According to DFT-HSE06, a gallium atom occupying a silicon lattice site (GaSi) (site 1 of 2) in SnSi3C2Ge2 [C2] (1 out of 18) has a calculated widest band gap in the vicinity of the Fermi level of 0.688 eV and a calculated occupied-unoccupied gap of 0.000 eV.
According to DFT-HSE06, the (11-20) surface of IrCo [P-6m2] (6.6 Å film) has a near-Fermi-level density of states (DOS, window half-width ≈ 0.2 eV) of 0.305 states/eV per atom, a spin polarisation in the vicinity of the Fermi level of 11.52 % and a largest local magnetic moment (spin contribution) of 2.355 μB.
According to DFT-PBEsol, the (110) surface of Ca2RuRhO6 [C2/m] (8.9 Å film) (remark: doubtful) has a net spin moment of 0.0 μB per atom.
According to SevenNet-0 (machine-learned potential), Mg8SiGe3O16 [Pm] has a polycrystalline transverse sound velocity of 4.092 km s⁻¹ and a Θ_D (elastic) of 606.5 K.
According to DFT-r2SCAN, the (100) facet of NbRhPtCu [I-4m2] (t_film = 7.8 Å) has a surface energy γ of 2.7 J/m^2.
At the r2SCAN+SOC level, a hafnium atom occupying a zirconium lattice site (HfZr) (site 1 of 2) in ordered Zr0.6Ti0.4N [C2/m] (1 out of 15) (remark: doubtful: it includes the strain energy of another functional's geometry) shows an energy of substitution of 0.0 eV.
At the DFT-r2SCAN level, HfNi3Zn2 [P-3m1] shows an a-axis length of 4.174 Å, a c of 10.30 Å, a mass density of 10.38 g/cm3, a mean distance to the closest neighbouring atom of 2.492 Å and a shortest interatomic contact of 2.401 Å.
At the DFT-r2SCAN level, a bismuth atom occupying a lead lattice site (BiPb) (site 1 of 2) in SrCaPb2Te4 [P2/m] (1 out of 8) shows a net spin magnetisation per cell of 1 μB and a largest local magnetic moment (spin contribution) of 0.483 μB.
According to DFT-r2SCAN, NaLi2Ca6N3Se3 [C2/m] has an average distance from Li to its 2 nearest neighbors of 1.992 Å and an average distance from Na to its 2 nearest neighbors of 2.312 Å.
At the DFT-HSE06 level, Ta2Ti2Cu3 [P3m1] shows a ΔE_f of 0.1 eV per atom.
At the PET-OMAD-S (machine-learned potential) level, Ca substituting for Ba (14-fold site) in Ba5Ag3 [P63/mcm] (1 in 20) shows an energy of substitution of -0.1 eV.
According to DFT-PBEsol, the (100) facet of ordered Ga0.7Al0.3 [C2/m] (t_film = 22.2 Å) has a work function φ of 4.2 eV.
According to DFT-r2SCAN, La3CuGeS7 [P63] has a ΔE_f of -1.8 eV per atom.
According to DFT-HSE06, CdAg5Al10 [Cm] (far configuration) has a near-Fermi-level density of states (DOS, window half-width ≈ 0.4 eV) of 0.290 states/eV per atom.
According to DFT-HSE06, Ba2SiO4 (dibarium silicate) [P21/m] has an a-axis length of 5.845 Å, a cell length b of 5.720 Å, a c of 7.791 Å, a mass density of 4.799 g/cm3, a mean distance to the closest neighbouring atom of 1.922 Å and a cell angle beta (conventional cell) of 103.1 °. As measured, Ba2SiO4 (Pnma) has a density of 5.4 g/cm³.
According to vdW-DF3-opt2, the (110) facet of Ba3Sc2Bi4 [C2/m] (t_film = 13.8 Å) (remark: doubtful: it includes the strain energy of another functional's geometry) has a surface energy γ of 0.6 J/m^2.
At the DFT-r2SCAN level, Co8CN3 [C2/m] shows a ΔE_f of 0.2 eV per atom.
According to DFT-PBEsol, a neutral gallium-on-indium antisite defect (GaIn) (site 1 of 2) in ordered In0.6Ga0.4N [Imm2] (cell size N_atoms = 30) has a calculated occupied-unoccupied gap of 0.176 eV.
According to DFT-PBEsol, TaV3Ga2C2 [P3m1] has a ΔE_f of -0.6 eV per atom.
According to PBEsol+DMFT, ScCo [Pm-3m] has a largest persistent d-electron local moment in the paramagnet of 0.196 μB, a largest instantaneous d-electron local moment of 1.359 μB and an effective mass enhancement of 1.409.
At the PET-MAD-S 1.6+D3(BJ) (machine-learned potential) level, a carbon atom occupying a selenium lattice site (CSe) in 2H-tungsten(IV) selenide [P63/mmc] (1 out of 16) shows an energy of substitution of 2.9 eV.
At the PET-OMat-S (machine-learned potential) level, Ta3Nb4Co6 [R-3m] (remark: without LO-TO splitting) shows a highest-frequency Γ mode without LO–TO splitting of 305 cm^-1.
At the DFT-PBEsol level, Rh3Ni7 [C2/m] shows a polycrystalline P-wave velocity of 5.992 km s⁻¹, a polycrystalline transverse sound velocity of 3.187 km s⁻¹ and a Θ_D (elastic) of 470.1 K.
At the DFT-PBEsol level, the (11-20) facet of LuTeH [P-6m2] (t_film = 5.8 Å) shows an ionization energy of 4.4 eV.
At the r2SCAN+D3(BJ) level, Ni2CuTeS5 [Cm] (remark: doubtful: the cell and its end members may not have kept one structure) shows an alloy formation enthalpy from the C2/m parent compounds Ni2CuTe6 and Ni2CuS6 of 49.27 meV atom⁻¹.
According to DFT-PBEsol, ZrTiNb2Si8 [C222] has a ΔE_f of -0.7 eV per atom.
At the DFT-r2SCAN level, LiHSe (lithium hydroselenide) [Ama2] shows a calculated band gap of 3.2 eV.
At the r2SCAN+SOC level, an oxygen atom occupying a nitrogen lattice site (ON) (site 2 of 2) in Zr3Ti2TaN6 [C2/m] (1 out of 18) shows a near-Fermi-level density of states (DOS, window half-width ≈ 0.4 eV) of 0.384 states/eV per atom.
According to HSE06+D3(BJ), Sb2AsS2 [C2/m] has a near-Fermi-level density of states (DOS, window half-width ≈ 0.4 eV) of 0.009 states/eV per atom.
At the DFT-r2SCAN level, a neutral yttrium vacancy (VY) in YPd5Te [P4/mmm] (cell size N_atoms = 28) shows an average outward displacement of the defect's nearest neighbors of -0.072 Å and a displacement d_max of the most displaced host atom of 0.090 Å.
At the BLYP level, SrY2O4 (strontium yttrate) [Fd-3m] shows a mean atomic volume of 18 Å^3/atom. In the lab, SrY2O4 (Pnma) shows a volume of 14.58 Å³/atom (diffraction).
According to GW (G₀W₀@r2SCAN), a neutral antimony-on-gallium antisite defect (SbGa) in Ga2AlPSb2 [I-4m2] (cell size N_atoms = 30) has a calculated widest band gap in the vicinity of the Fermi level of 0.667 eV and a calculated occupied-unoccupied gap of 0.667 eV.